First-principles data

crystal & symmetry & system & method & calculated band gap [eV] & experimental value \\
\hline
orthorhombic CdAsP & #24 & - & DFT (LDA) & 0.49 & - \\
tetragonal MgCu2GeTe4 & #121 & - & DFT-HSE06 & 0.86 & - \\
tetragonal Zr4MgSn & #97 & - & DFT-HSE06 & 0.00 & - \\
BaTiP2O8 & P-3m1 & - & DFT-HSE06 & 4.14 & BaTiP2O8 (phase not stated): band gap 3.8 eV (298 K) \\
Cs2WO2S2 & C2/c & -0.75% biaxial strain in the (001) plane & DD-RSH-CAM+SOC & 5.04 & - \\
monoclinic Sr2IrCd & #8 & +2.25% isotropic strain within the (001) plane & DFT-HSE06 & 0.00 & - \\
CoPt3 & Pm-3m & - & HSE12s & 0.00 & - \\
trigonal GaAl3N4 & #156 & +2.4% uniaxial strain parallel to [0001] & DFT-HSE06 & 4.45 & GaAl3N4 (alloy, P63mc): band gap 5.2 eV (film, doped, 295 K, photoluminescence) \\
orthorhombic Tl3GaO4Cl4 & #42 & - & HSE06+D3(BJ) & 2.30 & - \\
orthorhombic ZrVB4 & #71 & - & HISS & 0.00 & - \\
hexagonal gallium nitride & #194 & - & DFT-HSE06 & 2.64 & GaN (wurtzite, P63mc): band gap 3.4 eV (at Γ) \\
cubic HgInI & #216 & - & MS2 & 1.49 & - \\
tetragonal BeMgSi2As4 & #121 & same cell size and shape as BeMgGe2As4 & DFT-HSE06 & 0.91 & - \\
NaHgSbS4 & I-4 & - & evGW0@r²SCAN & 3.32 & - \\
cubic Mg2AuRh & #225 & same cell size and shape as Mg2AuAg & DFT (LDA) & 0.00 & - \\
monoclinic Nb5VMo2 & #5 & -4.5% uniaxial strain parallel to [100] & DFT-HSE06 & 0.00 & - \\